Computed values

compound; space group; case; theory; remark; volume [Å³ per atom]; measured
Pb5 S2 Se2 Te1; I-4m2; at 1 GPa; DFT-PBEsol; -; 30.4; -
Hf4WSi5; R-3m; at 9 GPa; MACE-MPA-0 (machine-learned potential); -; 17.1; -
Nb2 Ni3 O8; C2/c; -; PBE+U; -; 11.3; -
ordered Sn0.5Si2.5C; Cm; -1.5% biaxial strain in the (001) plane; MACE-MPA-0 (machine-learned potential); -; 16.2; -
Hg2 O1; Pn-3m; -; PET-OMAD-S (machine-learned potential); -; 22.0; -
Hf3 Mo3 Sn2; R32; +2.4% biaxial strain in the (11-20) plane; SevenNet-l3i5 (machine-learned potential); -; 19.3; -
Pb2SSe; R-3m; +3% biaxial strain in the (0001) plane; TPSS; -; 28.7; -
F6 Pb1 Si1; R-3; -; DFT (LDA); -; 12.5; -
Bi1 Fe2 O6 Ti1; C2/m; -; DFT-PBEsol; not the ground state; 12.0; -
hcp Cd; P63/mmc; -1.5% biaxial strain in the (10-10) plane; DFT-PBEsol; -; 20.7; unstrained Cd (P63/mmc): volume = 21.59 Å³/atom (diffraction)
GeSi2; Cm; -; Tersoff (force field); -; 23.0; -
C3 Ge1 Sn1; R3m; -; DFT-PBEsol; -; 12.4; -
Ge1 Te4 Zr1; Cmc2_1; -3.6% uniaxial strain along [001]; PET-MAD-S 1.6+D3(BJ) (machine-learned potential); -; 29.2; unstrained Ge1 Te4 Zr1 (Cmc21): volume = 29.04 Å³/atom (150 K, diffraction)
Ca1 Cd1 Ge1; P-62m; -; MACE-MPA-0 (machine-learned potential); -; 23.4; -
In2Ga3Sb5; I-4m2; -; PET-OMat-S+D3(BJ) (machine-learned potential); -; 31.2; -
ordered Si0.5Sn0.5; P3m1; -; DFT-PBE; -; 27.8; -
O3 Sc1 Y1; R-3c; -; DFT (r2SCAN); -; 14.0; -
Au1 Ga1 O2; P3m1; -; DFT-PBE; -; 13.9; -
Al1 B5 N6; P-6m2; -; DFT (LDA); -; 9.5; -
Bi2 Cl1 O4 Y1; P4/mmm; -; DFT (r2SCAN); -; 16.7; volume = 16.46 Å³/atom (diffraction)
As3 Ga3 In1 N1; Pmm2; -; PET-OMAD-S+D3(BJ) (machine-learned potential); -; 20.0; -
ordered Sn0.5Ge0.1Si0.4; R3m; -; PET-MAD-S 1.6 (machine-learned potential); -; 27.5; -
Ag1 Sb1 Se2; P3m1; -; AM05; -; 29.4; -
Ag2 Al3 Cu3; C2/m; at 6 GPa; DFT (r2SCAN); -; 13.6; -